DFT results

Calculations on Ir3Ge (Pm-3m) with hybrid DFT (HSE06) (remark: without LO-TO splitting) yield a highest zone-center phonon of 192 cm-1.
Calculations on Co2Cu3Ni6Ru4 (C2/m, monoclinic) (-1.5% uniaxial strain along [010]) with HSE12 (remark: doubtful) yield an energy relative to the unstrained cell of 0.930 meV/atom and a uniaxial stress, positive in tension of -2.237 GPa.
With DFT (LDA), we obtain for InNiPd2 (P4/mmm, tetragonal) a magnetic moment of 0.07 μB/atom.
Calculations on Tl3ClBr2 (P-3m1) with hybrid DFT (HSE06) yield a volume of 37.2 Å³/atom.
Calculations on Al2Co5Ti3 (P4/mmm, tetragonal) (+2.4% biaxial strain in the (001) plane, other dimensions held) with DFT-PBEsol yield an energy relative to the unstrained cell of 16.03 meV/atom and a mean in-plane stress, positive in tension of 8.999 GPa.
Calculations on GeN8Si4Sn (I-4, tetragonal) with DFT-PBEsol yield an elastic Debye temperature of 730.6 K and a hole mass (harmonic mean over directions) of 1.464 m_e.
With hybrid DFT (HSE06), we obtain for CrMo6Ta (Cm, monoclinic) (remark: doubtful: it includes the strain energy of another functional's geometry) a formation energy of 0.11 eV/atom.
Calculations on Ta12FeOs3 (I4/mmm) with DFT-PBEsol yield a magnetic moment of 0.04 μB/atom.
With r2SCAN+D3(BJ), we obtain for F4Sn (C2/c, monoclinic) (at 2 GPa) a lowest optical phonon at the zone centre (negative if imaginary) of 123.4 cm⁻¹.
Calculations on Hf4N2O5 (I4cm) with TASK yield a hole mass (harmonic mean over directions) of 1.705 m_e.
With SCAN0, we obtain for LiGeBiTe3 (P3m1) a calculated smallest direct gap of 1.823 eV.
With GLLB-SC, we obtain for AlGaS2Se (Cmc21) an electron effective mass of 0.44 m_e.
Calculations on AgF5Mg2 (Cmcm, orthorhombic) (+2% biaxial strain in the (001) plane, other dimensions held) with DFT (r2SCAN) yield an energy relative to the unstrained cell of 5.413 meV/atom and a mean in-plane stress, positive in tension of 3.350 GPa.
With DFT-PBEsol, we obtain for Cd2CuGaTe4 (I-42m, tetragonal) a volume of 30.2 Å³/atom.
Calculations on AlMoV2 (P4_2/mmc, tetragonal) with DFT (r2SCAN) yield a density of states within about 0.2 eV of the Fermi level of 1.378 states/eV per atom.
With r2SCAN+D3(BJ), we obtain for Cl3RbSr (R-3, rhombohedral) (remark: doubtful: it includes the strain energy of another functional's geometry) a formation energy of -2.62 eV/atom.
With hybrid DFT (HSE06), we obtain for Ba2BrH3 (P-3m1, trigonal) a volume of 21.8 Å³/atom. Measurements on Ba2BrH3 (P-3m1) find a volume of 21.56 Å³/atom (diffraction).
Calculations on Pb4SnS3Se2 (I4/mmm) with LAK (remark: doubtful: it includes the strain energy of another functional's geometry) yield a formation energy of -0.65 eV/atom.
With r2SCANh, we obtain for C2Mg (P4_2/mnm, tetragonal) (+3% biaxial strain in the (100) plane, other dimensions held) a calculated smallest direct gap of 4.088 eV.
With r2SCAN+D3(BJ)-ATM, we obtain for C8H18N2S4 (C2/m) a volume of 10.8 Å³/atom.
Calculations on Cu3In2Pd3SbSn (Pm, monoclinic) (+1.5% biaxial strain in the (001) plane) with DFT (r2SCAN) yield a volume of 18.2 Å³/atom.
Calculations on Co2NpSi2 (I4/mmm, tetragonal) with OFR2 (remark: not the ground state) yield a volume of 14.2 Å³/atom.
Calculations on Nb2CrRu (Fm-3m) with TM yield a density of states within about 0.2 eV of the Fermi level of 0.436 states/eV per atom.
Calculations on AlAs6BGa4 (P3m1, trigonal) (on the lattice of Ga4AlBP6) with hybrid DFT (HSE06) yield a calculated band gap of 0.98 eV.